First-principles data

Task: estimate the MEAM (force field) result for tetragonal iron (Fe) [I4/mmm] (ε_biax = -1% in the (100) plane).
Answer: volume per atom 11.6 A^3/atom
Experimentally, unstrained Fe (Im-3m) has a volume of 11.64 Å³/atom (10 K, diffraction).